compound  symmetry  case  theory  remark  result  experiment
rhombohedral Al4C3  R-3m  Rh substituting for Al (4-fold site), 1 in 28  DFT-HSE06  -  theoretical largest spacing between adjacent energy levels near the Fermi level 1.468 eV; theoretical energy gap between occupied and unoccupied states 1.468 eV  undoped Al4C3 (R-3m): band gap = 2.3 eV (single crystal, optical absorption)
KNbO3  P4mm  Ru substituting for Nb, 1 in 8  TASK  -  theoretical largest spacing between adjacent energy levels near the Fermi level 1.323 eV; theoretical energy gap between occupied and unoccupied states 1.323 eV  -
scheelite-type praseodymium arsenate  -  -  HISS  -  net spin moment 0.33 μ_B/atom  -
CsSnF3  Pnma  neutral Cs vacancy, 40-atom cell, from the pure elements  AM05  doubtful: it includes the strain energy of another functional's geometry  formation energy E_f 4.92 eV  -
rhombohedral ScPd4Ga2Al  R-3m  (10-10) surface plane, t_film = 6.3 Å  HSE12  doubtful: it includes the strain energy of another functional's geometry  surface energy 1.44 J/m2  -
triclinic InSb5Te9  P1  neutral Sb_{i} center, supercell of 30 atoms  r2SCAN+D3(BJ)  -  theoretical energy gap between occupied and unoccupied states 0.000 eV  -
GaAlS3  R32  neutral Al-on-Ga antisite, 40-atom cell, from the pure elements  DFT (LDA)  doubtful: it includes the strain energy of another functional's geometry  formation energy E_f -1.34 eV  -
orthorhombic Fe2NiB  Pnma  (010) surface plane, t_film = 9.8 Å  DFT-PBEsol  -  mean nearest-neighbor separation 2.024 Å; separation of the film's two opposite outermost atomic planes 8.755 Å; shortest interatomic distance 1.986 Å  -
monoclinic Ba3SrPd4Te4  C2  -  DFT-PBEsol  -  energy of mixing ΔE_mix (reference states: BaPdTe and SrPdTe, both in space group I41md) 4.268 meV/atom  -
tetragonal Ti3Cu  P4/mmm  (110) surface plane, t_film = 4.0 Å  DFT-HSE06  -  theoretical bandgap 0.00 eV  -
Nb2Pd  I4/mcm  (101) surface, 9.9 Å film  DFT-r2SCAN  -  mean nearest-neighbor separation 2.598 Å; separation of the film's two opposite outermost atomic planes 8.447 Å; shortest interatomic distance 2.533 Å  -
tetragonal Zr2VPdN  P4/mmm  C_{N} center, 1 in every 6 substituted  BEEF-vdW  doubtful: the cells may be in different spin or electronic states, so their differences needn't come from the stated change  electronic density of states near the Fermi level (within about 0.4 eV) 0.786 states/eV per atom; total spin magnetic moment of the cell 6.514 μB  -
La2Rh3Zn  P63/mmc  -  v2-sregTM  -  electronic density of states near the Fermi level (within about 0.4 eV) 0.597 states/eV per atom  -
rhombohedral Bi2Te3 (bismuth telluride)  R3m  -  GW (G0W0@r2SCAN)  -  theoretical smallest valence-to-conduction band gap at the same k-point 0.706 eV  Bi2Te3 (R-3m): smallest direct gap = 0.18 eV
orthorhombic RuNiSi  Pnma  (100) surface plane, t_film = 8.2 Å  DFT-r2SCAN  -  surface energy 2.67 J/m2  -
monoclinic Y2ScGaN4  C2/m  -  DFT-PBEsol  -  mean atomic volume 12.4 Å³ per atom  -
trigonal Nb2WSe2Te4  P3m1  neutral V_{Se} center (site 2 of 2), supercell of 36 atoms  r2SCAN+rVV10  -  electronic density of states near the Fermi level (within about 0.4 eV) 0.662 states/eV per atom  -
cubic Ta4InSe4S4  F-43m  (001) surface plane, t_film = 10.4 Å  DFT-HSE06  -  work function Φ 4.70 eV  -
monoclinic Mg2Ga2AlVS6Se2  Cm  -  DFT-PBEsol  -  E_onset (α = 10 μm⁻¹) 2.524 eV; optical reflectance for 589 nm light 23.61 %; index of refraction at 589 nm 2.887; k at 589 nm 0.090; index of refraction at 193 nm 2.119; k at 193 nm 1.832  -
rhombohedral InGa3S4  R3m  neutral In_{S} center (site 2 of 4), 32-atom supercell, referenced to the pure elements  PET-OMat-S+D3(BJ) (machine-learned potential)  -  formation energy E_f 2.69 eV  -
monoclinic BaLaAgS3  P2_1/m  -  vdW-DF2  -  directionally averaged hole effective mass (harmonic mean) 0.764 m_0  -
cubic HfZr3P4  Pm-3m  neutral C_{i} center, supercell of 32 atoms  DFT-PBEsol  -  electronic density of states near the Fermi level (within about 0.4 eV) 0.422 states/eV per atom  -
monoclinic Ca3Ga4Al2  C2/m  -  DFT-PBEsol  -  bulk elastic modulus 51 GPa  -
orthorhombic Cu2InGa3Te8  F222  -  DFT-PBEsol  -  ΔHf -0.18 eV atom⁻¹  -
orthorhombic Pb4CdS5  Immm  (100) surface plane, t_film = 6.1 Å  DFT-HSE06  doubtful: it includes the strain energy of another functional's geometry  surface energy 0.67 J/m2  -
rhombohedral SrHfZr2N4  R3m  Pb_{Zr} center (site 2 of 2), 1 in every 8 substituted  DFT-r2SCAN  -  unit cell dimension a 3.324 Å; cell parameter along the c axis 33.76 Å; mean distance between the dopant and its 6 nearest neighbours 2.502 Å; change in cell volume per atom 2.822 %  -
haydeeite (MgH6Cu3O6Cl2)  -  F_{O} center, 1 in every 18 substituted  DFT-r2SCAN  -  total spin magnetic moment of the cell 8 μB; maximum local spin moment 0.701 μB  -
tetragonal Cu8Ge  I4/mmm  -  DFT-r2SCAN  -  unit cell dimension a 7.610 Å; cell parameter along the c axis 3.679 Å; ρ 9.056 g cm⁻³; mean nearest-neighbor separation 2.519 Å; shortest interatomic distance 2.505 Å  -
trigonal Pt2Al3  P-3m1  Zr_{Pt} center, 1 in every 18 substituted  HISS  -  electronic density of states near the Fermi level (within about 0.4 eV) 0.187 states/eV per atom  -
monoclinic TaW4Mo  P2_1/m  neutral V_{W} center (next to 3 Mo and 5 W), supercell of 24 atoms  DFT-PBEsol  -  electronic density of states near the Fermi level (within about 0.4 eV) 0.606 states/eV per atom  -
Cd2ZnS3  P63mc  (10-10) surface, 10.4 Å film  PET-MAD-S 1.6 (machine-learned potential)  -  surface energy 0.38 J/m2  -
tetragonal Cd4FeOSe4  I-4  neutral H_{i} center, supercell of 30 atoms  DFT (LDA)  -  electronic density of states near the Fermi level (within about 0.4 eV) 0.351 states/eV per atom; spin polarization near EF -93.85 %; total spin magnetic moment of the cell 11.17 μB; maximum local spin moment 3.296 μB  -